C$_{4}$Cl$_{4}$S$_{3}$ in P$\bar{1}$, biaxially strained by +0.75% in the (001) plane; PBE0; calculated band gap: 3.94 eV
Ag2CuSbTe4 in I-4; r2SCAN; calculated band gap: 0.00 eV
HfZrSnS3Se3 in #8, on the lattice of HfZrTiS3Se3; PBE0; calculated band gap: 1.51 eV
FeMn3Ni3 in P1, on the lattice of FeMn3Pd3; HSE06; calculated band gap: 0.00 eV
Na$_{2}$AlNiO$_{4}$ in P2/m, under 2 GPa; HSE06 (remark: not the ground state); calculated band gap: 1.41 eV
BiAs3Se6 in P21/m, +1.5% biaxial strain in the (001) plane, other dimensions held; HSE06; calculated band gap: 0.94 eV
Ag$_{4}$Ga$_{4}$S$_{6}$TeSe in P1; HSE06; calculated band gap: 1.93 eV
HfMo$_{5}$ in Cmmm, with the lattice vectors of VMo$_{5}$; LDA; calculated band gap: 0.00 eV
LaYGeN$_{2}$O$_{2}$ in P3m1; DD-r2SCANH; calculated band gap: 3.33 eV
Cs$_{3}$Au$_{2}$Cl$_{3}$IBr in I$\bar{4}$m2; HSE06; calculated band gap: 1.49 eV
C$_{5}$H$_{10}$N$_{2}$O$_{5}$ in C2/c, under 0.5 GPa; DD-r2SCANH; calculated band gap: 8.92 eV
SrAuBi in P-6m2; MS-PBEl; calculated band gap: 0.00 eV
TaNbI$_{6}$Br$_{2}$ in C2, +1.5% uniaxial deformation along [010], cell otherwise fixed; r2SCAN+D3(BJ); calculated band gap: 0.62 eV
Lu$_{3}$NbO$_{7}$ in Pnma; HSE12; calculated band gap: 4.91 eV [experiment: Lu3NbO7 (alloy, Fm-3m): band gap 3.8 eV (absorption edge in optical transmission)]
GePbC$_{2}$ in P3m1, under 2 GPa; r2SCAN+rVV10; calculated band gap: 0.00 eV
C6H5ClN2O2 in Pc, at 0.5 GPa; revPBE0; calculated band gap: 2.93 eV
nitrogen (N) in Pa$\bar{3}$; HSEsol; calculated band gap: 9.32 eV [experiment: N2 (Pa-3): optical gap 8.5 eV (film, 6 K, VUV absorption)]
C8H16N2O8S2 in P-1, -0.5% uniaxial strain along [001]; LDA; calculated band gap: 3.05 eV
BeCN2 in I-42d; HSE06; calculated band gap: 5.87 eV
SnSi$_{2}$O$_{6}$ in C222, C222 configuration, 67% heteroatomic pairs; HSE06; calculated band gap: 5.21 eV
FeNbF6 in Fm-3m, spins alternating (311) planes; vdW-DF2; calculated band gap: 0.00 eV
AsFCl2 in #8; PBE0; calculated band gap: 5.43 eV
Ta$_{2}$NbReSe$_{8}$ in Pmm2; PBEsol; calculated band gap: 0.00 eV
Rb2LiAlH6 in Fm-3m; HSE06; calculated band gap: 3.29 eV
Cs$_{2}$PtC$_{6}$N$_{6}$ in P$\bar{3}$1m; sX-LDA; calculated band gap: 6.89 eV
Pd$_{2}$In$_{3}$ in P$\bar{3}$m1; revTPSS; calculated band gap: 0.00 eV
MgMo2O4 in Imma; PBEsol; calculated band gap: 0.00 eV
Si$_{13}$C in I$\bar{4}$m2; PBEsol; calculated band gap: 0.00 eV
HfTiSnS6 in R-3, R-3 order with 0% unlike pairs; M11; calculated band gap: 6.22 eV
strontium peroxide (SrO$_{2}$) in Pnma, biaxially strained by +0.5% in the (010) plane; HSE06; calculated band gap: 4.45 eV
Sn$_{4}$PbZnSe$_{6}$ in C2/m; HSE06; calculated band gap: 0.55 eV
Ge$_{2}$Sb$_{4}$SeTe$_{7}$ in Pm; GW (G0W0@HSE06) (remark: doubtful); calculated band gap: 0.46 eV